Calculations on O on the N site (ON) (next to 4 Ge) in Ge₅N₈Sn (R3̄m, No. 166) (1/16 substitution) with SevenNet-l3i5 (machine-learned potential) yield a substitutional energy of -1.89 eV.
Calculations on Mo₃W₄ (I4/mmm, No. 139) with PET-OMAD-S (machine-learned potential) yield a shear modulus (VRH average) of 109.3 GPa, a Hill-averaged Young's modulus of 290.4 GPa, an elastic stiffness coefficient c11 of 440.3 GPa, an elastic stiffness coefficient c12 of 202.2 GPa, an elastic stiffness coefficient c13 of 201.7 GPa and an elastic stiffness coefficient c33 of 442.0 GPa.
With r2SCAN meta-GGA, we obtain for a (110)-oriented surface of Al₂CoNi (P4/mmm, No. 123) (thickness t = 7.9 Å) a DOS near E_F (about ±0.2 eV) of 0.591 states/eV per atom.
Calculations on Al₄CuPt₃ (R3, No. 146) with MS2 (remark: doubtful: the average over energy may be far from the value at the Fermi level itself, and can even change the other way) yield a DOS near E_F (about ±0.4 eV) of 0.209 states/eV per atom.
Calculations on a two-dimensional crystal of GeSe₂ (P3̄m1, No. 164) (number of layers: 3) with r2SCAN meta-GGA (remark: doubtful) yield a vacuum work function of 5.79 eV.
Calculations on La₃S₂Te (I4/mmm, No. 139) with r2SCAN meta-GGA yield a compression modulus of 71 GPa.
Calculations on TiVO4 (I-4m2) with GGA-PBEsol yield a DOS near E_F (about ±0.4 eV) of 0.444 states/eV per atom, a spin polarization near the Fermi level of 85.01 % and a max. atomic spin moment m_s of 0.735 Bohr magnetons.
Calculations on a neutral Sb interstitial in half-Heusler IrMnSb (F-43m) (24-atom cell, from the pure elements) with GGA-PBEsol yield an E_f of 1.14 eV.
Calculations on a neutral Sn vacancy in Ba2TiSnO6 (Fm-3m) (40-atom cell) with DFT-LDA yield an avg. 1NN radial relaxation around the defect (+ outward, − inward) of 0.095 angstrom and a maximum host-atom displacement Δr_max of 0.126 angstrom.
Calculations on HfLi₃Na₅O₆ (R3, No. 146) with SevenNet-0 (machine-learned potential) yield a compression modulus of 64 GPa.
Calculations on CrN₂Ti (P4/mmm, No. 123) with GGA-PBEsol yield a unit cell dimension a of 2.940 angstrom and a cell parameter along the c axis of 4.134 angstrom.
With DFT-LDA, we obtain for Al3InAs2Sb2 (Fmm2) an electron effective mass m* of 0.09 mₑ.
With TPSS, we obtain for PdSiW (Fmm2, No. 42) a DOS near E_F (about ±0.4 eV) of 0.828 states/eV per atom.
Calculations on a neutral Cu vacancy in CoCuSi4 (R-3m) (24-atom cell, from the pure elements) with DFT-LDA (remark: doubtful: it includes the strain energy of another functional's geometry) yield an E_f of 1.10 eV.
Calculations on the (100) surface of InGaTe5 (I-4) (11.9 Å film) with DFT-LDA yield a valence band maximum below the vacuum level of 5.52 eV.
Calculations on a sheet of MoReS2Se2 (P21/m) (2 layers) with PBE+D3(BJ) yield a mean nearest-neighbour (NN) spacing of 2.429 angstrom, a z_max − z_min of the atomic positions of 9.870 angstrom and a mean interlayer d-spacing of 6.229 angstrom.
With GGA-PBEsol, we obtain for O₈RuTaZr₂ (Imm2, No. 44) a V/N of 11.9 Å^3/atom.
With PET-OMat-S (machine-learned potential), we obtain for P on the Si site (PSi) in Ge₂Si (P2₁/m, No. 11) (1/8 substitution) a substitutional energy of 0.15 eV.
With WC, we obtain for a (111)-oriented surface of Cu₃Ni (Pm3̄m, No. 221) (thickness t = 6.1 Å) (remark: doubtful: it includes the strain energy of another functional's geometry) a specific surface energy of 1.76 J m-2.
With MACE-MPA-0 (machine-learned potential), we obtain for Bi substituting for Si in SiGe3 (P-4m2) (1 in 8) a substitutional energy of 0.95 eV.
Calculations on a two-dimensional crystal of BiSbSeTe₂ (R3m, No. 160) (number of layers: 3) with PBE+D4 (remark: doubtful) yield an EA of 4.63 eV.
With HSE06@PBE, we obtain for a neutral O vacancy (VO) (2-fold site) in HfO₈Si₂Sn (I4̄m2, No. 119) (supercell size: 36 atoms) (remark: doubtful) a theoretical maximum bandgap in the neighbourhood of the Fermi energy of 1.901 eV.
With r2SCAN meta-GGA, we obtain for the (110) surface of GeSiO4 (I41md) (6.5 Å film) a valence band maximum below the vacuum level of 8.93 eV.
Calculations on the (100) surface of TaNbAsP (Imm2) (6.7 Å film) with GGA-PBE yield a DOS near E_F (about ±0.2 eV) of 0.653 states/eV per atom.
Calculations on the (110) surface of MgZnSe2 (P4/mmm) (13.6 Å film) with r2SCAN meta-GGA (remark: doubtful: it includes the strain energy of another functional's geometry) yield a specific surface energy of 0.34 J m-2.
Calculations on B31 MnP with r2SCAN meta-GGA yield a DOS near E_F (about ±0.2 eV) of 0.454 states/eV per atom, a spin polarization near the Fermi level of -38.70 % and a max. atomic spin moment m_s of 1.824 Bohr magnetons. As measured, it has an ordered moment of 1.3 μB (for Mn).
Calculations on C on the N site (CN) (site 5 of 8) in GeN₈Si₅ (Pm, No. 6) (6.25% C-doped) with mBJ yield a net magnetic moment of the simulation cell (spin only) of 1 Bohr magnetons and a max. atomic spin moment m_s of 0.411 Bohr magnetons.
Calculations on a (110)-oriented surface of CoCu₂Ti (P4mm, No. 99) (thickness t = 8.6 Å) with GGA-PBEsol yield a specific surface energy of 1.74 J m-2.
Calculations on a two-dimensional crystal of GeO₃Ti (R3̄, No. 148) (number of layers: 1) with LDA+U yield a theoretical lowest direct band-gap energy E_dir of 2.480 eV.
Calculations on S substituting for As in Ga4AsSb3 (R3m) (1 in 4) with GGA-PBE yield a substitutional energy of 0.11 eV.
Calculations on MnHg2S3 (I-4m2) with GGA-PBE yield a max. atomic spin moment m_s of 4.108 Bohr magnetons.
Calculations on a (112̄0)-oriented surface of AlGaPSb (R3m, No. 160) (thickness t = 8.2 Å) with GGA-PBE yield an EA of 3.95 eV.